First-principles data

compound  space group  case  method  remark  result  measured
Tl4Pa5O15  P4/mmm  -  r²SCAN  -  theoretical bandgap energy 0.0 eV  -
CsInBi  P4/nmm  -  r2SCAN+rVV10  -  net spin moment 0.0 μB per atom  -
SrAl4O7(100)  C2/c  -  r²SCAN  -  ionization energy 5.5 eV  -
Na2AgSb  Cmcm  temperature: 300  Boltzmann equation in r2SCAN+rVV10  -  Tr(κ_L)/3 at 300 K from DFT (r2SCAN) and the Boltzmann transport equation 1.40 W m-1 K-1; κ_lat along the lowest-conductivity axis (T = 300 K, BTE, r²SCAN) 1.13 W m-1 K-1; lattice thermal conductivity anisotropy ratio κ_max/κ_min at 300 K (BTE, r2SCAN) 1.66; mean fractional phonon linewidth at T = 300 K from r²SCAN Boltzmann transport calculations 3.79 %; fraction of the phonon thermal conductivity carried by interband tunneling at 300 K (r2SCAN BTE) 8.34 %  -
YAl3C3  Pbca  -  r²SCAN  -  K_0 167 GPa  -
Y2CF2  P-3m1  -  DD-RSH-CAM with spin-orbit coupling  -  theoretical lowest direct band-to-band transition energy minus band gap in DD-RSH-CAM 0.19 eV  -
NiNb2O6  P4_2/mnm  -  HSE06  -  heat of formation -2.5 eV per atom  -
LaNi4  R-3m  -  PBEsol  -  K_0 128 GPa  -
TlAuS2  C2/m  -  HSE06  -  heat of formation -0.2 eV per atom  -
Al2Ta3Si2S12  P-62m  -  r²SCAN  -  modulus of rigidity 22 GPa; Young modulus 55 GPa  -
Sr5TaSbN4(102)  P4/nmm  -  r2SCAN+rVV10  -  surface energy 0.3 J/m²  -
Sr8Bi3SbTe2  P1  -  r2SCAN+rVV10  -  modulus of rigidity 22 GPa; Young modulus 54 GPa  -
Rh2PtIn3  Immm  -  r²SCAN  -  modulus of rigidity 61 GPa; Young modulus 164 GPa  -
SrNb6O16  Cm  -  r²SCAN  -  D_calc 4.99 g/cm³; energy relative to the most stable decomposition products 14 meV per atom; cohesive energy 6.70 eV per atom  -
CuInSi4P4  P1  -  HSE06  -  B (HSE06) 92 GPa; modulus of rigidity from HSE06 57 GPa; elastic modulus E at the HSE06 level 142 GPa  -
MgHfPtZn  F-43m  -  HSE06  -  theoretical minimum direct band gap 1.14 eV; theoretical band gap including spin-orbit coupling 0.59 eV  -
Ca2TiSnO6  P21/c  -  HSE06  -  theoretical minimum direct band gap 4.96 eV; theoretical band gap including spin-orbit coupling 4.84 eV  -
Fe3V2O8(AsO4)  Cmcm  (021) surface  r2SCAN+U  may be polar  surface energy 0.9 J/m²  -
MoS3  Ama2  -  HSE06  -  theoretical minimum direct band gap 1.47 eV; theoretical band gap including spin-orbit coupling 1.43 eV  -
Tl2SrO2(0001)  R-3m  -  r²SCAN  -  surface energy 0.1 J/m²  -
AlV2O4  Pmma  -  r2SCAN+U  -  heat of formation -2.7 eV per atom  -
CuRh2O4  I41/amd  -  r²SCAN  -  maximum local moment m_max 0.43 μ_B; magnetization 0.15 T; absolute value of the spin polarization at E_F 94 %; magnetic energy difference ΔE = E_other − E_FM (lowest-energy other order) 11 meV per magnetic atom  ordered moment = 0.56 μB (for Cu, reduced by quantum fluctuations, at 4 K, by neutron diffraction, on a powder)
MnNi12Ga2Sb  I4/mmm  -  r²SCAN  -  heat of formation -0.2 eV per atom  -
TiTa2W3Re4  R-3m  -  r²SCAN  -  mean atomic volume 16 A^3/atom  -
ordered In0.5Al0.5N  Cm  Zr dopant on an Al site (ZrAl)  the study of a defect (r2SCAN+rVV10, against HSE06's band edges)  -  defect formation energy at mid-gap under the most favorable growth conditions -0.02 eV  -
Pb2CoTaO6  Fm-3m  -  r²SCAN  -  modulus of rigidity 104 GPa; Young modulus 265 GPa  -
Pd3CuAs8  R-3  compare: mixture  PBEsol  -  DFT energy gap at the PBEsol level 0.00 eV  -
MnAu3Sn4  P-3m1  -  r²SCAN  -  modulus of rigidity 26 GPa; Young modulus 70 GPa  -
orthorhombic NaTaO3  Pnma  He interstitial defect (He_i)  r²SCAN  -  binding energy E_b of one inserted He atom -1.26 eV; relaxation volume Ω_rel of an interstitial helium atom 9.2 Å³  -
NiPt  R-3m  -  r²SCAN  -  net spin moment 0.5 μB per atom  NiPt (disordered, Fm-3m): saturation moment per atom = 0.25 μB (disordered, vibrating sample magnetometer)
alpha-BaTi(PO4)2  -  -  HSE06  -  theoretical minimum direct band gap 4.49 eV  -
TiFeIrGa  F-43m  (110) surface  r2SCAN+rVV10  -  surface energy 2.5 J/m²  -